{"compound": "Li2ThBr6", "space_group": "P-31m", "method": "DD-RSH-CAM", "computed band-gap energy [eV]": 6.63}
{"compound": "BaSrInRh3O8", "space_group": "R3m", "method": "HSE06", "Γ-point frequency of the computational cell's topmost phonon branch [cm-1]": 612.0}
{"compound": "Cd4RhCu", "space_group": "I422", "method": "MS-B86bl", "DOS within ~0.2 eV of E_F [states/eV per atom]": 0.223}
{"compound": "MgZr2Ti", "space_group": "P4/mmm", "method": "PET-MAD-S 1.6 (machine-learned potential)", "C44 [GPa]": 44.21, "polycrystalline Poisson's ratio ν (Hill average)": 0.335, "longitudinal sound speed in the polycrystalline material [km s⁻¹]": 4.552, "transverse wave speed c_T in a polycrystalline solid [km s⁻¹]": 2.266, "Debye temperature Θ_D from the average sound velocity [K]": 271.5}
{"compound": "Rb4AuBr3", "space_group": "Cmmm", "method": "HSE06", "ΔH_f [eV/atom]": -1.50}
{"compound": "SiSSe", "space_group": "Ima2", "system": "8 GPa", "method": "optB86b-vdW", "frequency of the lowest Γ-point optical mode (negative values denote imaginary frequencies) [cm-1]": 114.0}
{"compound": "Au5InP", "space_group": "P4/mmm", "method": "PET-OMat-S (machine-learned potential)", "isotropic shear modulus μ (Hill approximation) [GPa]": 10.75, "Young's modulus (Voigt–Reuss–Hill average) [GPa]": 31.15, "C11 [GPa]": 123.0, "C12 [GPa]": 93.99, "C13 [GPa]": 93.67, "C33 [GPa]": 119.0}
{"compound": "CoPt2Ni", "space_group": "C2/m", "method": "optPBE-vdW", "magnetic moment [μB per atom]": 0.86}
{"compound": "ZnAlPSe", "space_group": "R3m", "method": "BEEF-vdW", "hole effective mass (harmonic mean over directions) [mₑ]": 0.328}
{"compound": "HfSn3S6Se2", "space_group": "R-3m", "method": "BLYP", "remark": "doubtful: it includes the strain energy of another functional's geometry", "ΔH_f [eV/atom]": -0.57}
{"compound": "PbSe", "space_group": "P21/m", "system": "1.5 GPa", "method": "LDA", "remark": "without LO-TO splitting", "top zone-centre optical mode [cm-1]": 162}
{"compound": "Ti2NbSi2", "space_group": "P4/mbm", "system": "+3% [110] uniaxial strain, lateral dimensions fixed", "method": "PET-OMat-S (machine-learned potential)", "remark": "without LO-TO splitting", "top zone-centre optical mode [cm-1]": 441}
{"compound": "ordered Ta0.25Nb0.75As0.25P0.75", "space_group": "Cm", "method": "PET-OMat-S (machine-learned potential)", "ΔH_f [eV/atom]": -0.88}
{"compound": "Gd3ScC", "space_group": "Pm-3m", "method": "PBEsol", "frequency of the lowest Γ-point optical mode (negative values denote imaginary frequencies) [cm-1]": 82.86}
{"compound": "SnS2", "space_group": "Pbcn", "method": "MACE-MPA-0 (machine-learned potential)", "ΔH_f [eV/atom]": -0.19, "experiment": "SnS2 (P-3m1): formation enthalpy -167.4 kJ/mol (298 K)"}
{"compound": "AgCuMgSnTe4", "space_group": "I-4", "system": "uniaxially strained by +2% along [001]", "method": "r2SCAN", "average volume per atom [Å3/atom]": 31.9}
{"compound": "ordered Mg0.25Cd0.75S", "space_group": "P-43m", "system": "-1.6% isotropic strain within the (001) plane", "method": "r2SCAN", "ΔE vs. the undeformed cell [meV atom⁻¹]": 1.978, "average in-plane normal stress (+ tensile, − compressive) [GPa]": -0.817}
{"compound": "CsLi2BiBr6", "space_group": "R-3", "system": "+0.5% isotropic strain within the (10-10) plane", "method": "r2SCAN", "computed band-gap energy [eV]": 3.79}
{"compound": "IrIn2", "space_group": "Fm-3m", "method": "PBEsol", "DOS within ~0.2 eV of E_F [states/eV per atom]": 0.487, "mean magnitude of the group velocity on the Fermi surface [10⁵ m/s]": 8.302, "isotropic shear modulus μ (Hill approximation) [GPa]": 35.46, "Young's modulus (Voigt–Reuss–Hill average) [GPa]": 96.98, "C11 [GPa]": 166.9, "C12 [GPa]": 99.62}
{"compound": "MgV2Te4", "space_group": "C2/m", "method": "rev-vdW-DF2", "magnetic moment [μB per atom]": 0.57}
{"compound": "YInSi2O7", "space_group": "C2", "method": "r2SCAN", "longitudinal sound speed in the polycrystalline material [km s⁻¹]": 7.274, "transverse wave speed c_T in a polycrystalline solid [km s⁻¹]": 3.755, "Debye temperature Θ_D from the average sound velocity [K]": 539.6}
{"compound": "Al4NPSb2", "space_group": "Pm", "system": "using the Al4NPAs2 cell parameters", "method": "TASK", "DOS within ~0.2 eV of E_F [states/eV per atom]": 0.050}
{"compound": "KSrRhH6", "space_group": "F-43m", "system": "+2% isotropic strain within the (110) plane", "method": "PET-OMAD-S (machine-learned potential)", "ΔE vs. the undeformed cell [meV atom⁻¹]": 1.994, "average in-plane normal stress (+ tensile, − compressive) [GPa]": 1.218}
{"compound": "Zr3NbPd4Ga4", "space_group": "Cm", "method": "PET-OMat-S (machine-learned potential)", "bulk modulus B_0 [GPa]": 133}
{"compound": "AgSbO3", "space_group": "C2/m", "method": "optB88-vdW", "ΔH_f [eV/atom]": -1.13}
{"compound": "In3BPSb3", "space_group": "R3m", "method": "HSE06", "average volume per atom [Å3/atom]": 28.2}
{"compound": "Ti3Zr3Au2", "space_group": "R32", "method": "PBEsol+DMFT", "remark": "doubtful: differences from other cells or methods may come from unequal k-meshes, smearings or other settings", "mass enhancement m*/m": 1.137}
{"compound": "2H-MoTe2", "system": "uniaxially strained by +1% along [11-20]", "method": "rev-vdW-DF2", "remark": "without LO-TO splitting", "top zone-centre optical mode [cm-1]": 283, "experiment": "unstrained MoTe2 (P63/mmc): highest zone-centre phonon 290 cm⁻¹ (micro-Raman)"}
{"compound": "solid hydrogen peroxide (HO)", "space_group": "P41212", "method": "HSE06+D3", "computed band-gap energy [eV]": 7.28}
{"compound": "KLiTe", "space_group": "P4/nmm", "method": "GW (G₀W₀@PBE)", "computed band-gap energy [eV]": 3.87}
{"compound": "Ca2RhAgN", "space_group": "P4/mmm", "method": "HSE06", "DOS within ~0.2 eV of E_F [states/eV per atom]": 0.346, "isotropic shear modulus μ (Hill approximation) [GPa]": 43.03, "Young's modulus (Voigt–Reuss–Hill average) [GPa]": 109.1, "C11 [GPa]": 120.5, "C12 [GPa]": 22.77, "C13 [GPa]": 45.12}
{"compound": "NbCo2Cu", "space_group": "Fm-3m", "system": "-0.75% biaxial strain in the (001) plane", "method": "HSE06", "remark": "without LO-TO splitting", "top zone-centre optical mode [cm-1]": 259}